MoPtTe$_4$ (P$\bar{6}$m2)
functional: rev-vdW-DF2
lattice constant a: 3.648 Å
lattice parameter c: 13.27 Å
mass per unit volume: 8.703 g/cc
avg. NN distance r$_{NN}$: 2.734 Å
minimum first-shell distance around Pt: 2.714 Å
maximum first-shell bond length around platinum: 2.714 Å

PbGeO$_2$ (Cm), at 0.5 GPa
functional: rev-vdW-DF2
maximum first-shell bond length around germanium: 1.978 Å
volumetric strain: -2.200 %

ScIn$_3$Cu$_4$O$_8$ (P2/m)
functional: revPBE
remark: doubtful: it includes the strain energy of another functional's geometry
E$_{form}$: -1.28 eV atom⁻¹

ZnPbSeTe (R3m)
functional: GGA-PBE
mass per unit volume: 5.727 g/cc
avg. NN distance r$_{NN}$: 2.673 Å
lattice constant a: 4.412 Å
lattice parameter c: 24.72 Å
average distance from the Pb site to its 4 nearest neighbors: 3.045 Å

Sn2SeH2 (C2/m)
functional: r²SCAN
remark: doubtful: it includes the strain energy of another functional's geometry
E$_{form}$: 0.05 eV atom⁻¹

Ta3Nb2C5 (Cm), +0.5% uniaxial strain along [001]
functional: GGA-PBEsol
average DOS within approximately ±0.2 eV of the Fermi level: 0.809 states/eV per atom
energy difference ΔE with respect to the unstrained lattice: 0.235 meV per atom
longitudinal stress in uniaxial tension (+) or compression (−): 1.240 GPa

Pb$_3$STe$_2$ (I4/mmm), uniaxially strained by +2.4% along [001]
functional: GGA-PBEsol
energy difference ΔE with respect to the unstrained lattice: 6.172 meV per atom
longitudinal stress in uniaxial tension (+) or compression (−): 2.527 GPa

arsenic, nanosheet
functional: DFT-LDA
E$_{vac}$ − E$_{VBM}$: 5.14 eV

FeNiSi2O6 (R-3)
functional: GGA-PBE
E$_{form}$: -1.64 eV atom⁻¹

ordered AgBr$_{0.75}$Cl$_{0.25}$ (Pm$\bar{3}$m)
functional: HSEsol
calculated energy gap: 1.83 eV

WV3N4 (P-3m1)
functional: GGA-PBEsol
lattice constant a: 2.749 Å
lattice parameter c: 10.76 Å
mass per unit volume: 9.258 g/cc
avg. NN distance r$_{NN}$: 2.064 Å

MnZnO3 (R32), +3% biaxial strain in the (0001) plane
functional: HSE
calculated minimum direct energy gap: 2.979 eV
max. atomic spin moment m$_s$: 2.611 Bohr magnetons

Mo$_2$VCsO$_8$ (P$\bar{3}$m1), sheared by +1.5% between the [11$\bar{2}$0] and [0001] axes
functional: GGA-PBEsol
calculated energy gap: 0.00 eV

MoRe$_3$O$_{12}$ (P4/mmm)
functional: vdW-DF-C09
calculated energy gap: 0.00 eV

ordered W$_{0.75}$Mo$_{0.25}$STe (Pm)
functional: LAK
remark: doubtful: it includes the strain energy of another functional's geometry
E$_{form}$: -0.33 eV atom⁻¹

CeRhCd2In3 (P-4m2)
functional: MACE-MPA-0 (machine-learned potential)
atomic volume: 24.2 Å3/atom

WTaN$_2$ (Cm), biaxially strained by +1.6% in the (001) plane
functional: GGA-PBEsol
average DOS within approximately ±0.4 eV of the Fermi level: 0.430 states/eV per atom
energy difference ΔE with respect to the unstrained lattice: 8.989 meV per atom
average of the two in-plane principal stresses (tension taken as positive): 7.705 GPa

CsGeI3 (P4/mbm)
functional: HSE06+D3(BJ)
calculated energy gap: 0.97 eV
measured: CsGeI3 (phase not stated): band gap 1.6 eV (298 K, direct, p-type, approximate)

Sn$_2$Cu$_2$Ag$_3$Pd (Pm)
functional: PET-MAD-S 1.6 (machine-learned potential)
bulk modulus B$_0$: 93 GPa

lithium thiogallate (R3m)
functional: GGA-PBE
atomic volume: 18.3 Å3/atom
measured: LiGaS2 (Pna21): volume 20.01 Å³/atom (diffraction)

Hf$_2$SnSrO$_6$ (Pmm2)
functional: WC
electron band mass: 0.70 mₑ

Ta$_3$Se$_4$S$_2$, nanosheet, in the unit cell of Pt$_3$Se$_4$S$_2$
functional: GGA-PBE
avg. NN distance r$_{NN}$: 2.526 Å
thickness between the outermost atoms: 3.008 Å
average distance from the Ta site to its 6 nearest neighbors: 2.615 Å

IrRuNiAl3 (P3m1)
functional: MACE-MPA-0 (machine-learned potential)
remark: without LO-TO splitting
highest phonon wavenumber at q = 0 (without LO–TO splitting): 323 cm-1

NbFeTe$_2$Se$_2$ (P$\bar{6}$m2)
functional: r²SCAN
average DOS within approximately ±0.2 eV of the Fermi level: 0.642 states/eV per atom
spin polarization near the Fermi level: -26.30 %
max. atomic spin moment m$_s$: 3.003 Bohr magnetons